Within vdW-DF-cx, Ge2PbC3 (P3m1) is found to have an electronic density of states near the Fermi level (within about 0.4 eV) of 0.175 states/eV per atom. Within LDA, a two-dimensional crystal of trigonal S3 Se1 Sn2 (#164) (2L) is found to have a computed min. direct gap of 1.123 eV. Within PBE, a Ga substitutional on Si in MnP-type palladium monosilicide (#62) (doped with 6.25% gallium) is found to have a cell parameter a of 5.651 Å, a b lattice parameter of 3.439 Å, a c-axis lattice parameter of 6.217 Å, a mean dopant–neighbour distance over the 8 closest atoms of 2.649 Å and a volume change per atom of 0.389 %. Within HSE06@PBE, the (100) surface of rutile HfO2 (P42/mnm) (12.1 Å film) is found to have a computed min. direct gap of 5.887 eV. In experiments on bulk HfO2 (monoclinic, P21/c), the smallest direct gap is 5.61 eV (powder, 300 K, diffuse reflectance). A neutral Ge-on-Si antisite defect in tetragonal Ge1 Hf1 N8 Si4 (#82) (28 atoms per supercell, pure elements as reference) was studied in PBEsol, where its E_form equals 2.29 eV. orthorhombic O4 Si1 Sn1 (#71) was studied in PBE, where its electron effective mass equals 0.27 m0. Within PBEsol, a two-dimensional crystal of GaGeTe (gallium germanium telluride) is found to have a cell parameter a of 4.050 Å and a height difference Δz between the highest and lowest atoms of 8.220 Å. Within PBE, the (010) surface of Pb2SnS2Se (Cm) (6.4 Å film) is found to have an ionization potential of 4.48 eV.